monoclinic Zr2Sn3S3Se7 (space group Cm, No. 8), ultrathin sheet, 1 layer; LDA (remark: doubtful: it includes the strain energy of another functional's geometry); formation energy: -0.70 eV per atom
delta′-Ti2N (space group I41/amd); r²SCAN; formation energy: -1.45 eV per atom; vs measured: Ti2N (P42/mnm): formation enthalpy = -397.4 kJ/mol, or -1.373 eV/atom (handbook value quoted as experimental)
CsSnSb (space group P63mc); WC (remark: doubtful: it includes the strain energy of another functional's geometry); formation energy: -0.45 eV per atom
cubic Cs2GeBr6 (space group Fm-3m, No. 225); PET-OMAD-S+D3(BJ) (machine-learned potential); formation energy: -1.45 eV per atom
hexagonal Zr3Ti3CoSe2 (space group P-62m, No. 189); LDA; formation energy: -0.84 eV per atom
Cu8GaSiGe (space group Imm2); GGA-PBEsol; formation energy: -0.05 eV per atom
orthorhombic Zr3Sn (space group Pmmn, No. 59); vdW-DF-cx (remark: doubtful: it includes the strain energy of another functional's geometry); formation energy: -0.38 eV per atom
Fe2Pt2Cu5Ni (space group Pm); MACE-MPA-0 (machine-learned potential); formation energy: 0.00 eV per atom
orthorhombic K3NbO2S2 (space group Fmm2, No. 42); MACE-MPA-0 (machine-learned potential); formation energy: -1.78 eV per atom
Ba2MgGa2As4 (space group C2/m); WC (remark: doubtful: it includes the strain energy of another functional's geometry); formation energy: -0.79 eV per atom
WRuNi2 (space group I4/mmm); MACE-MPA-0 (machine-learned potential); formation energy: -0.02 eV per atom
orthorhombic CaAg2SnGe (space group Cmcm, No. 63); GGA-PBEsol; formation energy: -0.33 eV per atom
BaAu5 (space group P6/mmm); r2SCAN+rVV10 (remark: doubtful: it includes the strain energy of another functional's geometry); formation energy: -0.34 eV per atom
monoclinic WReS4 (space group Cm, No. 8); MS-PBEl (remark: doubtful: it includes the strain energy of another functional's geometry); formation energy: -0.40 eV per atom
monoclinic TiNbCN (space group C2/m, No. 12); HSE06 (remark: doubtful: it includes the strain energy of another functional's geometry); formation energy: -1.19 eV per atom
CaMg2V2O8 (space group R3m); r²SCAN; formation energy: -2.79 eV per atom
hexagonal NiCo2Ge2 (space group P-6m2, No. 187); MACE-MPA-0 (machine-learned potential) (remark: not the ground state); formation energy: -0.15 eV per atom
monoclinic Sn2Si7C3 (space group Cm, No. 8); HSE06 (remark: doubtful: it includes the strain energy of another functional's geometry); formation energy: 0.45 eV per atom
beta-diniobium carbide (space group P-31m, No. 162); GGA-PBEsol; formation energy: -0.56 eV per atom; vs measured: Nb2C (phase not stated): formation enthalpy = -185.8 kJ/mol, or -0.6419 eV/atom (298 K)
VPt7 (space group I4/mmm); HSE06 (remark: doubtful: it includes the strain energy of another functional's geometry); formation energy: -0.38 eV per atom
rhombohedral Ti3W3Al2 (space group R32, No. 155); SevenNet-l3i5 (machine-learned potential); formation energy: -0.29 eV per atom
tetragonal YFe2GeP (space group I4mm, No. 107); SevenNet-0 (machine-learned potential); formation energy: -0.77 eV per atom
tetragonal ordered Ni3In0.5Al0.25Ga0.25 (space group I4/mmm, No. 139); SevenNet-l3i5 (machine-learned potential); formation energy: -0.23 eV per atom
monoclinic ordered Hf0.5Ti0.5SSe (space group Pm, No. 6); LDA (remark: doubtful: it includes the strain energy of another functional's geometry); formation energy: -1.38 eV per atom
Zr2TaSe6 (space group R-3), sheet, 1 layer; vdW-DF2; formation energy: -1.07 eV per atom
tetragonal PtAu5Ag4 (space group P4/mmm, No. 123); HSE06 (remark: doubtful: it includes the strain energy of another functional's geometry); formation energy: -0.04 eV per atom
hexagonal Zr3Hf3GeSi2 (space group P-62m, No. 189); PET-MAD-S 1.6 (machine-learned potential); formation energy: -0.74 eV per atom
tetragonal ordered Sc3Cu2Al0.5In0.5 (space group I4/mmm, No. 139); GGA-PBEsol; formation energy: -0.34 eV per atom
cubic ordered Mn2CoSi0.75Ge0.25 (space group P-43m, No. 215); GGA-PBEsol; formation energy: -0.37 eV per atom
orthorhombic ordered Ba0.5Sr0.5SnO2 (space group Pmm2, No. 25); HSE06; formation energy: -1.99 eV per atom
A15 W3Si; AM05; formation energy: -0.13 eV per atom
rhombohedral CsRb2Ag3P2 (space group R-3m, No. 166); TM; formation energy: -0.30 eV per atom